First-principles data

1. Fe7Sc3B2 (space group No. 166): r²SCAN energy of formation -0.3 eV/atom
2. Mn5O8 (space group No. 12): r²SCAN+U mean linear thermal expansion at 300 K in the full quasi-harmonic approximation by r2SCAN+U 7.0 10⁻⁶/K, share of the positive part of the expansion at 300 K that modes with a negative Grüneisen parameter cancel, by r2SCAN+U 0.00 %, lowest thermal expansion in any direction at 300 K by r2SCAN+U 5.7 10⁻⁶/K, highest thermal expansion in any direction at 300 K by r2SCAN+U 8.1 10⁻⁶/K
3. CaNiGa2 (space group Cmcm): r²SCAN density 5.50 g/cm³, energy above competing phases 5 meV/atom, cohesive energy 3.63 eV/atom, states at Fermi level 0.45 per eV per atom
4. C4N4S3 (space group No. 11): r²SCAN+rVV10 volume 14 Å³/atom; vs lab value: C4N4S3 (Pbcn): volume 16.31 Å³/atom (293 K, diffraction)
5. Ba3BO3P (space group No. 194): r²SCAN+rVV10 density 4.73 g/cm³, cohesive energy 5.68 eV/atom
6. V5Ti (space group No. 2), (211) surface: PBEsol surface energy 2.5 J/m2
7. Al16Rh7Sc6 (space group No. 225): isotropic Eliashberg theory in PBEsol superconducting temperature by isotropic Eliashberg theory 3.5 K
8. ZrCa6Se8 (space group No. 225): r²SCAN+rVV10 energy of formation -2.2 eV/atom
9. SnLa2CaN (space group No. 123): r²SCAN bulk modulus 70 GPa
10. CdGeO3 ilmenite: the RPA on formation and cohesion (on r²SCAN's orbitals) formation energy by the RPA -1.67 eV per atom, cohesive energy by the RPA 4.12 eV per atom
11. HoVO3 (space group Pnma): r²SCAN+U shear modulus 91 GPa, Young's modulus 238 GPa
12. scheelite-type WBaO4: GW (G0W0@HSE06) computed band gap 7.7 eV
13. BaYMn4P4 (space group P4/mmm): r²SCAN density 5.14 g/cm³, energy above competing phases 97 meV/atom, cohesive energy 4.23 eV/atom, states at Fermi level 0.29 per eV per atom
14. Co5Ge3 (space group C2/c): r²SCAN+DMFT at 600 K with a fixed double counting, paramagnetic paramagnet's gap by DMFT 0.0 eV, largest instantaneous local moment along one axis by DMFT 1.44 μB, paramagnet's largest lasting local moment along one axis by DMFT 0.36 μB
15. TiNbC2 (space group R-3m): r²SCAN density 6.39 g/cm³, energy above competing phases 7 meV/atom, cohesive energy 7.43 eV/atom, states at Fermi level 0.30 per eV per atom
16. NiGeO3 (space group No. 148): r²SCAN+U volume 10 Å³/atom